First-principles data

| Compound | Symmetry | experiment | Functional | Mean atomic volume [Å³ per atom] |
|---|---|---|---|---|
| CsHPo | Amm2 | - | r2SCAN+rVV10 | 36.3 |
| AlZn2Fe | #139 | - | DFT (r2SCAN) | 13.1 |
| LaB12H12 | #159 | - | DFT (r2SCAN) | 9.8 |
| AlAu5Cu | #63 | - | DFT (r2SCAN) | 16.9 |
| Cu2YCa | #225 | - | DFT (r2SCAN) | 21.0 |
| Ga9As8N | #1 | - | DFT (r2SCAN) | 21.1 |
| AuRhTa2 | #139 | - | DFT (r2SCAN) | 16.3 |
| Mg2KCsP2 | #99 | - | r2SCAN+rVV10 | 26.9 |
| C12H8AgF3N2O4S | #2 | - | r2SCAN+rVV10 | 10.9 |
| Ag2Cu4F9 | C2/c | - | DFT (r2SCAN) | 13.1 |
| Al4PdLa | #63 | - | DFT (r2SCAN) | 19.5 |
| BiOS | #139 | - | r2SCAN+rVV10 | 18.6 |
| Y2IrAu3Ga4 | P-4m2 | - | DFT (r2SCAN) | 18.9 |
| Sc4GePTe2 | #10 | - | DFT (r2SCAN) | 22.6 |
| Ni8Ge2Si | #12 | - | DFT (r2SCAN) | 11.2 |
| ZnIr2Ba | #160 | - | DFT (r2SCAN) | 23.6 |
| Au2I6Br | #2 | - | r2SCAN+rVV10 | 37.1 |
| MoW2Nb | #225 | - | DFT (r2SCAN) | 16.2 |
| Mo2Sc | #227 | - | DFT (r2SCAN) | 18.1 |
| PbAgCsF6 | #149 | - | DFT (r2SCAN) | 22.5 |
| NiLa2Sb2 | #194 | - | r2SCAN+rVV10 | 27.8 |
| Ni2BaF8 | #5 | - | r2SCAN+U | 13.8 |
| C2H8N4O4S2 | #2 | volume = 10.07 Å³/atom (295 K, diffraction) | r2SCAN+rVV10 | 9.4 |
| PuMnCsI6 | #149 | - | r2SCAN+U+rVV10 | 48.7 |
| SnInLa4O | #63 | - | DFT (r2SCAN) | 30.1 |
| Sc4SiTe3 | P2/c | - | DFT (r2SCAN) | 24.4 |
| C14H10O4 | #13 | - | r2SCAN+rVV10 | 9.3 |
| Mg2InSn2 | P4/mbm | - | DFT (r2SCAN) | 24.9 |
| HfBa2P2N6 | #166 | - | DFT (r2SCAN) | 15.0 |
| Ag2NaHCl4 | #42 | - | DFT (r2SCAN) | 21.5 |
| Pt14RhSb | #65 | - | DFT (r2SCAN) | 15.7 |
| Ce2Co15Al2 | R-3m | - | DFT (r2SCAN) | 13.0 |